Calculated properties

Th2AsON in P2/m by HSE06 hybrid DFT → net magnetic moment 0.00 μB per atom
Pb2(BO3)Br in P321 by HSE06 hybrid DFT → bulk modulus in HSE06 31 GPa, shear modulus in HSE06 14 GPa, Young's modulus in HSE06 37 GPa
NbFeSi in Pnma, nonmagnetic calculation by r2SCAN meta-GGA → density 7.35 g/cm³, cohesive energy 5.74 eV/atom, states at Fermi level 0.76 per eV per atom
antiperovskite Ca3TlN by r2SCAN meta-GGA → volume 23.8 Å³ per atom
ScTa4N5 in R-3m by r2SCAN meta-GGA → formation energy -1.49 eV per atom
CaBe2GeSi in I4mm by DFT (PBE) → formation energy -0.23 eV per atom
Rb2InCrCl6 in Fm-3m by r2SCAN+U → volume 29.1 Å³ per atom
TaCrGe in P4/nmm by r2SCAN meta-GGA → largest atomic moment 2.69 μB, magnetisation 0.00 T, size of the spin polarisation at Fermi level 0.0 %, lead of parallel spins over the best other order -341 meV per magnetic atom
U2BN in Cmcm by r2SCAN meta-GGA → formation energy -0.76 eV per atom
Li3SbS4 in P-43m by HSE06 hybrid DFT → calculated least direct gap 4.00 eV, density 1.94 g/cm³, energy above competing phases 79 meV/atom
LiBaAlF6 in F-43m by DFT (PBE) → volume 13.7 Å³ per atom [experiment: LiBaAlF6 (P21/c): volume = 12.84 Å³/atom (296 K, diffraction)]
Cu2PdCl4 in P21/c by the Wannier-Mott model (on r2SCAN's masses and permittivity) (remark: by the Wannier-Mott model) → calculated binding energy of the exciton that the optical gap counts 0.07 eV
Ba2MnTiO6 in R-3m by r2SCAN meta-GGA → formation energy -2.98 eV per atom
Mn2VN4 in Fd-3m by r2SCAN meta-GGA → largest atomic moment 2.81 μB, magnetisation 1.17 T, size of the spin polarisation at Fermi level 75 %, lead of parallel spins over the best other order 45 meV per magnetic atom
H2SiO2 in Im-3 by G0W0@r2SCAN → calculated excess of the least direct gap over the band gap by G0W0, before the exciton 0.00 eV
La2LuNiO6 in P21/c by r2SCAN meta-GGA → volume 13.0 Å³ per atom
Zr8H9 in R32 by r2SCAN meta-GGA (remark: the magnetic order is undecided) → net magnetic moment 0.07 μB per atom
CaP2N4 in Ama2 by r2SCAN meta-GGA → bulk modulus 149 GPa
Sc5NiSi2 in Ama2 by r2SCAN meta-GGA → net magnetic moment 0.00 μB per atom
Fe6NiPd in R-3m by r2SCAN meta-GGA → shear modulus 77 GPa, Young's modulus 202 GPa
double perovskite strontium aluminum tantalate by r2SCAN meta-GGA → shear modulus 119 GPa, Young's modulus 295 GPa
Y2Mn3S6 in C2/m by r2SCAN meta-GGA → volume 21.1 Å³ per atom
cesium cobalt trichloride (CsCoCl3) in P63/mmc by r2SCAN meta-GGA → volume 27.3 Å³ per atom [experiment: volume = 27.09 Å³/atom (diffraction)]
Co3VSe4 in P-43m by r2SCAN meta-GGA → volume 21.6 Å³ per atom